Simulation summary

According to r2SCAN, VTi2GeB4 (P3m1) has a density of 5.40 g/cm³, an energy above competing phases of 58 meV/atom, a cohesive energy of 6.22 eV/atom and a states at Fermi level of 0.37 per eV per atom.

At the PBE level, Pt2Ti6B (P-62m) shows a volume of 15.5 Å³ per atom.

According to HSE06, KCs5O2F2 (P1) has a theoretical least direct gap of 2.41 eV.

According to HSE06, CoNaK2Cl6 (C2/m) has a theoretical band gap of 3.43 eV.

At the PBE level, MnRbS2 (C2/m) shows a magnetic moment of 0.00 μB per atom.

At the r2SCAN level, RbAg5Se3 (P4/nbm) shows a density of 6.93 g/cm³, an energy above competing phases of 3 meV/atom, a cohesive energy of 2.91 eV/atom and a states at Fermi level of 0.05 per eV per atom.

At the r2SCAN+rVV10 level, cupric chloride (P4_2/mnm) shows a gain of a spin spiral over the lowest collinear order of 3.3 meV per magnetic atom, a twist of the spin spiral of 197 ° per nm, a period of the spin spiral of 18 Å and an angle from collinear of the spiral's nearest spins that turn of 65 °.

According to a test of r2SCAN's magnetic order (no splitting calculated), MnCuTlF6 (C2/c) has a mean altermagnetic splitting in HSE06 of 0.000 eV.

According to r2SCAN, Ac3AuO6 (P2/m) has a magnetic moment of 0.00 μB per atom.

According to HSE06, Tl4SBr2 (P4mm) has a theoretical band gap of 1.19 eV.

According to PBE linear response, Fe4Co4C (I4/mmm) (transition: Curie) has a Curie-Weiss temperature by linear response of 1549 K and a magnon bandwidth by linear response of 945 meV.

According to r2SCAN, NiCuK4S4 (P-1) has a largest atomic moment of 1.42 μB, a magnetisation of 0.00 T and a lead of parallel spins over the best other order of -6 meV per magnetic atom.

According to r2SCAN, LiLuBeAs2 (P3m1) has a magnetic moment of 0.00 μB per atom.

According to PBE0, Sc2O6S (C222) has a theoretical band gap of 6.40 eV.

According to r2SCAN+rVV10, lead indium tantalate (Fm-3m) has a density of 9.79 g/cm³, an energy above competing phases of 60 meV/atom and a cohesive energy of 5.52 eV/atom.

At the r2SCAN level, CoKH3 (Pm-3m) shows a magnetisation of 0.24 T and a lead of parallel spins over the best other order of 144 meV per magnetic atom.

According to r2SCAN, CdClF (P2_13) has a formation energy of -1.91 eV per atom.

At the r2SCAN level, barium tetraphosphate (P1) shows a volume of 15.8 Å³ per atom. Experimentally, Ba3P4O13 (P-1) has a volume of 15.02 Å³/atom (293 K, diffraction).

According to PBE, RbMnAs (P4/nmm) has a largest atomic moment of 3.43 μB, a magnetisation of 0.00 T, a size of the spin polarisation at Fermi level of 0.0 % and a lead of parallel spins over the best other order of -301 meV per magnetic atom.

At the r2SCAN level, BeNi4As (P4/nmm) shows a formation energy of -0.21 eV per atom.

At the derived from the filling of voids (a learned potential's choice of filling) level, VNiF8 (Pc) (element: Li) shows a capacity on filling it with Li of 100 mAh/g.

At the r2SCAN level, ScPtSi (P-62m) shows a magnetic moment of 0.00 μB per atom.

According to r2SCAN+rVV10, MoWOBr3Cl4 (P1) has a magnetic moment of 0.00 μB per atom.

At the HSE06+D3 level, MgH2SO4F2 (Pnma) shows a magnetic moment of 0.00 μB per atom.

According to r2SCAN+U, CoKRb2F6 (P-1) has a density of 3.70 g/cm³ and an energy above competing phases of 13 meV/atom.

According to r2SCAN, LiBAs2 (Pm) (treated as non-magnetic) has a formation energy of -0.24 eV per atom.

According to r2SCAN, Sc3Ni2GaAl3 (P-6) has a shear modulus of 56 GPa and a Young's modulus of 143 GPa.

At the r2SCAN level, WNb4N3H2 (P-6m2) shows a density of 9.70 g/cm³, an energy above competing phases of 117 meV/atom, a cohesive energy of 6.04 eV/atom and a states at Fermi level of 0.37 per eV per atom.

At the r2SCAN+U level, RuMnF7 (P3m1) shows a formation energy of -2.26 eV per atom.

At the an optimally tuned hybrid (PBE-based) level, SiCO4 (I-4) shows a theoretical excess of the least direct gap over the band gap, by the optimally tuned hybrid of 0.38 eV, a tuned share of exact exchange at short range of 37.1 % and a spread of the Wannier function that it's tuned on of 1.22 Å².

According to r2SCAN, ReLi5N4 (Pmmn) has a formation energy of -0.80 eV per atom.

At the r2SCAN level, Li2CoSe2 (Ibam) shows a formation energy of -0.91 eV per atom.